| crystal | symmetry | case | functional | computed VBM–CBM gap [eV] | experiment |
|---|---|---|---|---|---|
| trigonal CdZnSSe | P3m1, no. 156 | - | HSE06 | 1.83 | Cd0.5Zn0.5S0.5Se0.5 (wurtzite, P63mc): band gap = 2.43 eV (film, 300 K, optical transmission) |
| trigonal Ti4W2CN | P-3m1, no. 164 | - | PBEsol | 0.00 | - |
| monoclinic Pb2ZrGeN4 | Cm, no. 8 | -3% (100) biaxial strain, out-of-plane dimension fixed | HSE06@PBE | 2.22 | - |
| rock-salt KF | - | (111) plane strained biaxially by +1.2% | PBEsol+D3(BJ) | 6.31 | unstrained KF (rock salt, Fm-3m): band gap = 10.8 eV (mostly low-temperature values) |
| ZrN | P63/mmc | -0.8% biaxial strain in the (0001) plane | PBEsol | 0.00 | unstrained ZrN (Fm-3m): band gap = 0 eV (a metal, no gap) |
| hexagonal WS2 | P63/mmc, no. 194 | +2.4% [11-20] uniaxial strain | GFN1-xTB (tight binding) | 1.63 | unstrained WS2 (P63/mmc): band gap = 1.4 eV (indirect, bulk) |
| cubic LaPt4In | F-43m, no. 216 | +1% (001) biaxial strain, out-of-plane dimension fixed | PW91 | 0.00 | - |
| L12 Fe3Pt | Pm-3m | -1.2% biaxial strain in the (001) plane | PBEsol | 0.00 | - |
| antifluorite Mg2Pb | - | - | r2SCAN | 0.25 | - |
| orthorhombic K2TaNbO6 | Amm2, no. 38 | - | LDA | 3.83 | KTa0.5Nb0.5O3 (alloy): band gap = 3.6 eV |
| orthorhombic ZrNiSi2 | Pmn21, no. 31 | (010) plane strained biaxially by -0.5% | PBEsol | 0.00 | - |
| monoclinic Ni2GeSi | P21/m, no. 11 | -2% [010] uniaxial strain | PBE | 0.00 | - |
| Pb2HfTiO6 | P4mm | - | HSE06 | 3.82 | - |
| rhombohedral Bi2Se3 | R-3m, no. 166 | +2% (0001) biaxial strain, out-of-plane dimension fixed | PBE+D3(BJ) | 0.15 | unstrained Bi2Se3 (R-3m): band gap = 0.3 eV (298 K) |
| orthorhombic CaCl2 | Pnnm, no. 58 | - | HSE06 | 7.11 | band gap = 10.5 eV (single crystal, XPS and quantum yield) |
| CoCuAl5 | Cm | +2.4% uniaxial strain along [010], other dimensions held | LAK | 0.00 | - |